Calculated properties

Compound & Space group & System & Method & Remark & Result & expt. \\
\hline
Sr2ZrTiO6 & P4/mmm & - & rigid-ion Morse (force field) & without LO-TO splitting & highest optical phonon frequency at Γ 963 cm^-1 & - \\
ordered Sn$_{0.25}$Si$_{0.75}$C & P3m1 & - & PET-OMat-S (machine-learned potential) & - & single-crystal elastic constant C44 122.7 GPa & - \\
ordered Sn$_{0.25}$Ge$_{0.75}$Se & Pm & (001) biaxial strain, ε = +0.75% & HSE06@PBE & - & calculated bandgap 1.15 eV & - \\
ordered Zr$_{0.5}$Ti$_{0.5}$PdSi$_2$ & Pm & (100) biaxial strain, ε = -2% & r²SCAN & - & largest Ti–ligand distance in the first coordination shell 2.686 Å; ε$_⊥$ (normal to the (100) plane) 2.324 % & - \\
CaPbRu$_2$O$_6$ & I$\bar{4}$2m & lattice parameters set to SrPbRu$_2$O$_6$ values & LDA & - & density of states N(E) averaged over approximately E$_F$ ± 0.2 eV 0.808 states/eV per atom; spin polarisation in the vicinity of the Fermi level -25.92 %; maximum atom-resolved spin moment 0.583 μ_B & - \\
cubic CaTiO$_3$ & - & starting from the Pm-3m structure & TPSS & doubtful: it includes the strain energy of another functional's geometry & structural energy difference relative to the Cmcm form 51.52 meV per atom & - \\
GaTlSe$_2$ & R$\bar{3}$m & - & PBEsol & - & lowest ω$_{opt}$(Γ) (< 0 if imaginary) 44.88 cm^-1 & - \\
rhombohedral perovskite CsGeI$_3$ & - & - & PBEsol & - & volume per atom 39.9 Å^3/atom & volume 42.79 Å³/atom (293 K, diffraction) \\
HfVN$_2$ & Imm2 & lattice parameters set to NbVN$_2$ values & PBE & - & net magnetization 0.15 μB/atom & - \\
NiCu2Al2 & R3m & - & EAM (force field) & doubtful: it relaxed to a cell whose proportions differ from the given one's by over 8% & K$_0$ 79 GPa & - \\
LaSnPt$_2$ & P4/mmm & - & r²SCAN & doubtful & avg. Fermi velocity v$_F$ 6.729 10⁵ m/s & - \\
ZrSiO$_4$ & P321 & - & PBEsol & - & formation energy per atom -2.94 eV/atom & ZrSiO4 (phase not stated): formation enthalpy -2024 kJ/mol (single crystal, 298.15 K, derived from oxide decomposition equilibrium) \\
Cs$_2$PdAuF$_6$ & Fm$\bar{3}$m & - & PBEsol & doubtful: it includes the strain energy of another functional's geometry & formation energy per atom -1.97 eV/atom & - \\
CsKBr2 & P-3m1 & - & r²SCAN & - & formation energy per atom -2.06 eV/atom & - \\
SnSiO4 & Cmmm & +6.75% shear strain between [001] and [010] & PBEsol & without LO-TO splitting & highest optical phonon frequency at Γ 828 cm^-1 & - \\
MoVS$_4$ & - & two-dimensional structure, in-plane uniaxial ε = +2%, ⊥ shortest lattice translation, other dimensions kept constant & optB86b-vdW & - & density of states N(E) averaged over approximately E$_F$ ± 0.2 eV 0.526 states/eV per atom; total energy per atom referenced to zero strain 3.976 meV per atom; σ$_{2D}$ (uniaxial, tensile positive) 2.244 N/m & - \\
VAs$_3$O$_9$ & Cc & - & PBE+U & - & net magnetization 0.00 μB/atom & - \\
VSe$_2$ & Pa$\bar{3}$ & - & PBE+D3(BJ) & - & density of states N(E) averaged over approximately E$_F$ ± 0.4 eV 0.647 states/eV per atom; spin polarisation in the vicinity of the Fermi level 15.19 %; maximum atom-resolved spin moment 2.387 μ_B; total energy relative to the octahedrally coordinated 1T polytype 183.4 meV per atom & - \\
cubic SnO$_2$ & Pa$\bar{3}$ & - & HSE06@PBE & - & calculated smallest valence-to-conduction band gap at the same k-point 2.173 eV & SnO2 (rutile, P42/mnm): band gap 3.7 eV (0 K) \\
Mo$_3$Mn$_3$Pt$_2$ & P$\bar{6}$m2 & - & r²SCAN & doubtful: it includes the strain energy of another functional's geometry & formation energy per atom 0.12 eV/atom & - \\
HfNb & C2/m & - & PBEsol & - & volume per atom 19.3 Å^3/atom & - \\
ordered Sr$_{0.5}$Ca$_{0.5}$TaO$_3$ & Imm2 & (001) biaxial strain, ε = -3.6% & r²SCAN & - & volume per atom 12.2 Å^3/atom & - \\
TaSiC$_2$ & Pmm2 & - & rev-vdW-DF2 & doubtful & avg. Fermi velocity v$_F$ 3.670 10⁵ m/s & - \\
CsLiCrO$_4$ & F$\bar{4}$3m & (111) biaxial strain, ε = +3% & PBE & doubtful & harmonic mean of the directional hole effective masses 2.807 m_0 & - \\
MgGeSi2N4 & I-4 & - & LDA & doubtful & density of states N(E) averaged over approximately E$_F$ ± 0.2 eV 0.055 states/eV per atom & - \\
Sc$_2$GeSiO$_7$ & Cm & - & PBE & - & calculated smallest valence-to-conduction band gap at the same k-point 4.520 eV & - \\
Ta2Nb2WSi5 & R-3m & - & PBEsol & - & formation energy per atom -0.03 eV/atom & - \\
ordered Ge$_{0.1}$Si$_{0.9}$ & I$\bar{4}$m2 & - & GFN1-xTB (tight binding) & doubtful & CBM effective mass 0.35 m_0 & - \\
Y$_2$GaN$_3$ & I4/mmm & - & PET-OMat-S (machine-learned potential) & - & formation energy per atom -1.08 eV/atom & - \\
CoNiAl & Cm & +2% biaxial strain in the (001) plane & PET-OMat-S (machine-learned potential) & - & total energy per atom referenced to zero strain 6.503 meV per atom; average in-plane normal stress (+ tensile, − compressive) 4.342 GPa & - \\
In$_2$S$_2$Te & I4$_1$md & - & optB86b-vdW & - & calculated bandgap 1.51 eV & - \\
HfRuSi & F-43m & on the lattice of VRuSi & PBEsol & - & density of states N(E) averaged over approximately E$_F$ ± 0.2 eV 1.177 states/eV per atom; avg. Fermi velocity v$_F$ 3.292 10⁵ m/s & - \\